We ran vdW-DF2 on HgI4Zn (P-4m2) and found that its cell volume per atom is 41.9 Å³/atom.

We ran LDA on Al2BiLaO6 (P4/mmm) and found that its calculated energy band gap is 2.59 eV.

When titanium dioxide (P3_221) is calculated with PBE (remark: doubtful: it includes the strain energy of another functional's geometry), the formation energy is -3.00 eV per atom. Experimentally, TiO2 (tetragonal (β)) has a formation enthalpy of -938 kJ/mol (298 K).

When fluorite-type PtGa2 (Fm-3m) is calculated with PBEsol, the formation energy is -0.58 eV per atom.

We ran PET-MAD-S 1.6+D3(BJ) (machine-learned potential) on Ca2CdF8Sn (P4mm) and found that its cell volume per atom is 14.2 Å³/atom.

When La2O3 (Ia-3) (on the lattice of Gd2O3) is calculated with PBE, the harmonic mean of the directional hole effective masses is 1.440 m₀.

We ran HSE06@PBE on a 2D slab of Bi2SeTe2 (-2% biaxial strain in its plane) and found that its calculated lowest direct band-gap energy E_dir is 1.775 eV.

We ran PBEsol on fluorite zirconia and found that its calculated lowest direct band-gap energy E_dir is 3.763 eV. Experiment gives ZrO2 (monoclinic, P21/c) a smallest direct gap of 5.3 eV (electron energy loss spectroscopy).

We ran PBEsol on Ba2InLiO4 (P4/mmm) and found that its lattice parameter a is 4.175 Å, its unit-cell edge length c is 8.131 Å, its D_calc is 5.393 g/cm3 and its mean distance to the closest neighbouring atom is 2.138 Å.

When AgCuIn (I4mm) is calculated with r²SCAN, the mean density of states in a window of roughly ±0.2 eV centred on E_F is 0.234 states/eV per atom and the Fermi velocity averaged over the Fermi surface is 12.63 10⁵ m/s.

When S5SeSn2Ti (P3m1) (+2.25% uniaxial strain along [0001]) is calculated with PBE+D3(BJ), the elastic strain energy is 0.622 meV/atom and the tension-positive uniaxial stress is 0.658 GPa.

When NbTa (P4/mmm) (on the lattice of HfTa) is calculated with PBE, the mean distance to the closest neighbouring atom is 2.949 Å and the average distance from the Nb site to its 12 nearest neighbors is 3.074 Å.

When CdS4Zn3 (Pm) (-1.6% biaxial strain in the (100) plane) is calculated with PBEsol, the maximum first-shell Zn–neighbour separation r_max is 2.337 Å and the strain perpendicular to the (100) plane is 1.142 %.

We ran PBE on Al6NP5 (P31m) and found that its polycrystalline shear wave velocity is 4.560 km/s and its Debye temperature from elastic wave velocities is 566.6 K.

We ran rev-vdW-DF2 on mercury telluride (P3_221) (at 1 GPa) (remark: without LO-TO splitting) and found that its maximum zone-center phonon frequency (no LO-TO splitting) is 159 cm-1. Experimentally, HgTe (zinc blende, F-43m) has a highest zone-centre phonon of 116 cm⁻¹ (film, 1.5 K, resonant Raman scattering).

We ran PBE+U on ScNiO3 (P4mm) (on the lattice of ScFeO3) and found that its mean density of states in a window of roughly ±0.2 eV centred on E_F is 0.344 states/eV per atom, its DOS spin polarization near E_F is 71.74 % and its maximum local spin moment is 1.419 μB.

We ran optB88-vdW on SeTe7V4 (P3m1) and found that its calculated energy band gap is 0.00 eV.

We ran SevenNet-l3i5 (machine-learned potential) on Fe4Ge7Sn (Amm2) (+1% biaxial strain in the (100) plane) and found that its elastic strain energy is 1.682 meV/atom and its direction-averaged in-plane stress σ_ip (positive for tension) is 1.749 GPa.

We ran r²SCAN on Al2BaHfO6 (P4/mmm) (remark: doubtful: it includes the strain energy of another functional's geometry) and found that its formation energy is -3.13 eV per atom.

We ran r²SCAN on HfSi8Ti7 (Fmmm) (+1% biaxial strain in the (100) plane) and found that its lattice parameter a is 7.295 Å, its lattice parameter b is 8.605 Å, its unit-cell edge length c is 15.29 Å, its D_calc is 5.108 g/cm3, its mean distance to the closest neighbouring atom is 2.625 Å and its minimum first-shell distance around Ti is 2.592 Å.

We ran PBE on LaMnSi2 (Cmcm) (+3.6% biaxial strain in the (100) plane) and found that its cell volume per atom is 19.3 Å³/atom. When unstrained LaMnSi2 (Cmcm) is measured, the volume is 18.86 Å³/atom (293 K, diffraction).

When a 2D slab of Sb2SnTe4 (+0.8% biaxial strain in its plane) is calculated with PBE, the lowest ω_opt(Γ) (< 0 if imaginary) is 29.91 cm-1.

When BiIn2LaO6 (P-3m1) is calculated with PBEsol, the cell volume per atom is 15.3 Å³/atom.

When In3LaSi2 (P6/mmm) is calculated with r²SCAN (remark: doubtful: it includes the strain energy of another functional's geometry), the formation energy is 0.02 eV per atom.